Simulation summary

compound, space group, case, theory, remark, result, experiment
CsKH6PbO6, R3, -, SevenNet-0 (machine-learned potential), -, enthalpy of formation -1.2 eV/atom, -
HfZrO4 (HZO), P-4m2, -, GW (G0W0 from LDA), -, calculated smallest direct gap 6.111 eV, -
TiHfCN, R3m, +1.2% uniaxial strain along [1-100], MACE-MPA-0 (machine-learned potential), -, "energy difference ΔE with respect to the unstrained lattice 2.076 meV per atom; σ (uniaxial, tension positive) 5.010 GPa", -
GeSi3C3Sn, Pm, -0.8% biaxial strain in the (010) plane, PET-OMat-S (machine-learned potential), -, volume per atom 14 A^3/atom, -
Si5C, I-4m2, +2% uniaxial strain along [001], r2SCAN, -, a-axis lattice constant 3.562 Å; length of lattice vector c 15.73 Å; mass density 2.536 g/cm^3; average distance from each atom to its closest neighbor 2.174 Å; shortest C–X distance (X in the first shell) 2.053 Å; distance from carbon to the furthest atom in its first coordination sphere 2.053 Å, -
hcp K, P63/mmc, -, AM05, -, product of resistivity and electron mean free path in the ab plane 19.98 10⁻¹⁶ Ω m²; c-axis resistivity scaling figure of merit (ρ_0λ) 19.96 10⁻¹⁶ Ω m²; total energy with respect to the body-centered cubic phase 26.52 meV per atom, -
ScNbO4, Cmmm, +0.75% uniaxial strain along [100], MACE-MPA-0 (machine-learned potential), without LO-TO splitting, maximum zone-center phonon frequency (no LO-TO splitting) 734 cm^-1, -
HgMg3S4, Cm, -, SevenNet-0 (machine-learned potential), -, volume per atom 24 A^3/atom, -
CdPbO2, P4/nmm, -, r2SCAN+rVV10, doubtful: two programs disagree under rev-vdW-DF2, length of lattice vector c 7.910 Å, -
Ca3FeN3, P63/m, -, r2SCAN, -, density of states within about 0.4 eV of the Fermi energy 0.221 states/eV per atom; highest spin moment of any atom 2.062 μ_B, -
NbS2 (niobium disulphide), P-3m1, -, PBE+D3(BJ), -, frequency of the lowest Γ-point optical mode (negative values denote imaginary frequencies) 234.2 cm^-1, -
CdZnSSe, Pmm2, +0.8% biaxial strain in the (001) plane, PBE, -, CBM effective mass 0.10 m_0, -
Sr3HfTi2O9, P-3m1, +3% biaxial strain in the (0001) plane, HSE06, -, calculated smallest direct gap 3.742 eV, -
Ga2AlBAs4, Pm, -1.5% uniaxial strain along [100], revPBE+D3(BJ), -, calculated band-gap energy 0.5 eV, -
Mg3ZnO4, Cmmm, -2.4% uniaxial strain along [010], PBE, doubtful; without LO-TO splitting, maximum zone-center phonon frequency (no LO-TO splitting) 559 cm^-1, -
Cs6OCl4, R-3c, -, PBEsol, -, a-axis lattice constant 13.13 Å; length of lattice vector c 16.52 Å; mass density 3.861 g/cm^3; average distance from each atom to its closest neighbor 3.052 Å; shortest Cl–X distance (X in the first shell) 3.387 Å; distance from chlorine to the furthest atom in its first coordination sphere 3.774 Å, "a = 13.247, c = 16.58 Å (diffraction)"
SrGeO3 (strontium germanate), R32, at 15 GPa, LDA, -, CBM effective mass 0.37 m_0, -
Sr2TiSnO6, P4/mmm, -, PBEsol, -, volume per atom 13 A^3/atom, -
Hg8S7Se, P3m1, -, PET-OMat-S (machine-learned potential), without LO-TO splitting, maximum zone-center phonon frequency (no LO-TO splitting) 265 cm^-1, -
CuInSi, I4mm, -, rev-vdW-DF2, -, mass density 6.552 g/cm^3; average distance from each atom to its closest neighbor 2.665 Å; a-axis lattice constant 2.998 Å; length of lattice vector c 11.65 Å; ⟨d⟩ from the Si site to its 13 NNs 2.946 Å, -
WNbS4, P-6m2, on the lattice of WReS4, LDA, -, density of states within about 0.2 eV of the Fermi energy 0.409 states/eV per atom, -
hexagonal zinc telluride, P6_3mc, -, HSE06@PBE, -, calculated smallest direct gap 2.239 eV, "ZnTe (P63mc): band gap = 2.3 eV (nanostructure, micro-photoluminescence of single nanowires at room temperature)"
Ca2ScVO6, I4/m, -2% biaxial strain in the (001) plane, LDA, doubtful, hole conductivity effective mass (directional harmonic mean) 0.657 m_0, -
BaPb2P2, P-3m1, -, PBEsol, -, mass density 6.812 g/cm^3; average distance from each atom to its closest neighbor 2.863 Å; a-axis lattice constant 4.190 Å; length of lattice vector c 9.838 Å; ⟨d⟩ from the Pb site to its 4 NNs 3.058 Å, -